First-principles data

Formula & Space group & Case & Theory & Result & experiment \\
\hline
SrCo2P2 & I4/mmm & Sb substituting for P, 10% Sb & PBEsol & cell length a 3.779 Å; lattice parameter c 11.48 Å; average nearest-neighbor distance at the 4-coordinate dopant site 2.466 Å; volumetric strain based on volume per atom 3.078 % & - \\
Ni$_{2}$GeSi & Pmc2$_{1}$ & - & PBEsol & cell length a 3.424 Å; cell length b 5.626 Å; lattice parameter c 5.178 Å; mass density 7.262 g/cm^3; mean nearest-neighbour distance 2.292 Å; separation of the closest pair of atoms 2.268 Å & - \\
C15 ZrZn2 & Fd-3m & - & PBEsol & cell length a 7.286 Å & a = 7.396 Å (C15 Cu2Mg type) \\
CoNi$_{3}$Si$_{8}$ & Pmmm & - & PBEsol & cell length a 3.794 Å; cell length b 5.341 Å; lattice parameter c 7.584 Å & - \\
Mg$_{2}$Zn$_{3}$O$_{5}$ & R3m & point defect Ga$_{Zn}$ (site 2 of 3), site fraction 1/9 & PBE & cell length a 3.279 Å; lattice parameter c 39.99 Å; average nearest-neighbor distance at the 4-coordinate dopant site 1.920 Å; volumetric strain based on volume per atom 0.767 % & - \\
Hf$_{3}$SSe$_{5}$ & P3m1 & - & PBE+D3(BJ) & cell length a 3.703 Å; lattice parameter c 18.07 Å & - \\
Zn$_{4}$Te$_{3}$Se & P$\bar{4}$3m & - & PBEsol & cell length a 5.964 Å; mass density 5.662 g/cm^3; mean nearest-neighbour distance 2.535 Å; mean bond length at the Te site for 4-fold coordination 2.616 Å & - \\
Rb2GeS3 & C2/m & Br substituting for S (site 1 of 3), 16.7% Br & PBEsol & cell length a 13.72 Å; cell length b 6.822 Å; lattice parameter c 10.06 Å; mean distance between the dopant and the closest atom 2.903 Å; volumetric strain based on volume per atom 4.653 % & - \\
hexagonal ReB$_{2}$ & P6$_{3}$/mmc & - & r2SCAN & cell length a 2.904 Å; lattice parameter c 7.458 Å & a = 2.899, c = 7.493 Å (synchrotron powder XRD) \\
Mg2HfSiAs4 & I-4 & Ga substituting for Si, 1 in 4 & PBEsol & cell length a 5.887 Å; lattice parameter c 11.78 Å; average nearest-neighbor distance at the 4-coordinate dopant site 2.454 Å; volumetric strain based on volume per atom 0.617 % & - \\
GaAl2Sb2As & Cm & - & r2SCAN & cell length a 7.349 Å; cell length b 12.75 Å; lattice parameter c 4.250 Å & - \\
ZrNbN$_{2}$ & P$\bar{6}$m2 & - & PBE & cell length a 3.070 Å; lattice parameter c 5.571 Å; mass density 7.748 g/cm^3; mean nearest-neighbour distance 2.236 Å; separation of the closest pair of atoms 2.217 Å & - \\
2H-CaGe$_{2}$ & - & point defect In$_{Ge}$ (site 2 of 2), site fraction 1/16 & PBEsol & cell length a 4.036 Å; lattice parameter c 9.997 Å; average nearest-neighbor distance at the 3-coordinate dopant site 2.635 Å; volumetric strain based on volume per atom 1.613 % & - \\
Hf5C2N3 & C2/m & B substituting for N (site 1 of 2), 1 in 9 & PBE & cell length a 10.80 Å; cell length b 3.254 Å; lattice parameter c 7.971 Å; average nearest-neighbor distance at the 6-coordinate dopant site 2.311 Å; volumetric strain based on volume per atom 1.269 % & - \\
Zn2TiO4 & P4122 & Ga substituting for Zn (4-fold site), 1 in 8 & PBE & cell length a 6.066 Å; lattice parameter c 8.501 Å; average nearest-neighbor distance at the 4-coordinate dopant site 1.908 Å; volumetric strain based on volume per atom -0.341 % & - \\
AlB$_{2}$P$_{2}$As & Imm2 & - & PBEsol & cell length a 3.413 Å; cell length b 3.436 Å; lattice parameter c 15.26 Å & - \\
breithauptite (NiSb) & P6$_{3}$/mmc & point defect Ge$_{Sb}$, site fraction 1/16 & r2SCAN & cell length a 3.911 Å; lattice parameter c 5.102 Å; average nearest-neighbor distance at the 6-coordinate dopant site 2.531 Å; volumetric strain based on volume per atom -1.294 % & - \\
Sn$_{3}$SeTe$_{2}$ & P$\bar{3}$m1 & point defect P$_{Se}$, site fraction 1/4 & PBEsol & cell length a 4.328 Å; lattice parameter c 10.62 Å; average nearest-neighbor distance at the 6-coordinate dopant site 2.854 Å; volumetric strain based on volume per atom -1.787 % & - \\
Ag$_{4}$SSe & Amm2 & point defect As$_{S}$, site fraction 1/4 & PBE & cell length a 8.099 Å; cell length b 4.533 Å; lattice parameter c 7.866 Å; average nearest-neighbor distance at the 5-coordinate dopant site 2.572 Å; volumetric strain based on volume per atom 1.725 % & - \\
ScCl$_{3}$ & R$\bar{3}$ & point defect Se$_{Cl}$, doped at 1 in 24, biaxially strained by +1.5% in the (0001) plane & PBE+D3(BJ) & cell length a 6.447 Å; lattice parameter c 17.65 Å; average nearest-neighbor distance at the 2-coordinate dopant site 2.679 Å; volumetric strain based on volume per atom 0.142 % & - \\
Ge$_{7}$Si$_{3}$ & R3m & - & PBE & cell length a 4.004 Å; lattice parameter c 49.01 Å & - \\
Al$_{5}$PAs$_{4}$ & R3m & - & PBE & cell length a 4.021 Å; lattice parameter c 49.24 Å; mass density 3.364 g/cm^3; mean nearest-neighbour distance 2.450 Å; separation of the closest pair of atoms 2.388 Å & - \\
BiBr$_{3}$ & - & ultrathin sheet & PBE & cell length a 7.392 Å; thickness between the outermost atoms 3.363 Å & - \\
ZrTiSe4 & - & sheet & PBE & cell length a 3.675 Å; cell length b 6.367 Å; mean nearest-neighbour distance 2.606 Å; thickness between the outermost atoms 3.181 Å; mean bond length at the Se site for 3-fold coordination 2.637 Å & - \\